First-principles data

At the PBEsol level, TmFe2Ge2 [I4/mmm] shows a total magnetic moment per atom of 0.73 μB per atom.

According to LDA, FeRuCo2Ni2 [Pc] (2 + 2 superlattice) has a total magnetic moment per atom of 1.03 μB per atom.

According to LDA, MnCoP4 [P2/m] has a total magnetic moment per atom of 0.05 μB per atom.

At the PBE level, MgFeS2O8 [Amm2] (2 + 2 superlattice) shows a total magnetic moment per atom of 0.33 μB per atom.

According to PBEsol, CoNi2Cu [P3m1] has a total magnetic moment per atom of 0.69 μB per atom.

At the RPBE level, FeNiSeTe [P-6m2] (2 + 2 superlattice) shows a total magnetic moment per atom of 0.61 μB per atom.

At the PBEsol level, TiCrCoNiSb2 [R3m] (2 + 2 superlattice) shows a total magnetic moment per atom of 0.50 μB per atom.

According to r2SCAN, CoPt2Cu3 [P3m1] has a total magnetic moment per atom of 0.35 μB per atom.

According to PBE, Ti2CuRuNi2Al2 [P4mm] (1 + 1 superlattice) has a total magnetic moment per atom of 0.05 μB per atom.

At the WC level, Ti2TaCrC2 [P63/mmc] shows a total magnetic moment per atom of 0.35 μB per atom.

At the SCAN level, C15 ZrFe2 [Fd-3m] shows a total magnetic moment per atom of 1.11 μB per atom. Experiment gives ZrFe2 (Fd-3m) a net moment of 1.05 μB/atom (at 4.2 K).

According to PBE, Co [Fm-3m] has a total magnetic moment per atom of 1.63 μB per atom. When it is measured, the saturation moment per atom is 1.7 μB (close-packed cubic).